Simulation summary

compound, symmetry, case, method, remark, result, experiment
Ge2Si4As, P-3m1, -, r2SCAN+D4, -, density 3.65 g/cm³; energy above competing phases 34 meV/atom, -
IrPtSc2, P4/mmm, -, r²SCAN, -, bulk modulus 165 GPa, -
Ca6N14Ta5Ti3, R-3m, -, r²SCAN, -, contrast of the reflectance between polarisations at 555 nm 20 points, -
Ca4BiO3, P63/mmc, -, rev-vdW-DF2, -, volume 17 Å³ per atom, -
Mg4O5V, R-3m, temperature: 300, Boltzmann equation in r2SCAN+U, without scattering by spins, mean lattice thermal conductivity in r2SCAN+U at 300 K 27.3 W/(m K); lattice thermal conductivity in its worst direction at 300 K by the Boltzmann equation in r2SCAN+U 19.20 W/(m K); ratio of the best direction's lattice thermal conductivity to the worst's at 300 K by the Boltzmann equation in r2SCAN+U 1.63, -
LuYCo4, P-3m1, (10-10) surface, r²SCAN, -, surface energy 1.4 J/m², -
As8Ge8Ta7W, P4mm, -, r²SCAN, -, formation energy -0.3 eV per atom, -
beta-molybdenum disilicide, -, -, r²SCAN, -, volume 13 Å³ per atom, MoSi2 (I4/mmm): volume = 13.42 Å³/atom (diffraction)
Mo2O5, Pmmn, -, r2SCAN+U, -, largest atomic moment 0.40 μB; magnetisation 0.00 T; lead of parallel spins over the best other order -121 meV per magnetic atom, -
Cu3Lu4Sn4Zn, P-43m, -, r²SCAN, -, bulk modulus 85 GPa, -
AsGeIrPtS2, Pc, -, "an optimally tuned hybrid (PBE-based, with a spin-orbit correction)", -, "calculated excess of the least direct gap over the band gap, by the optimally tuned hybrid 0.47 eV", -
FeZn3, R-3m, "double counting: fixed, bands: r2scan, kelvin: 600", "r2SCAN+DMFT at 600 K with a fixed double counting, paramagnetic, with an assumed rate for phonons", -, Seebeck coefficient at 600 K by DMFT -49 μV/K, -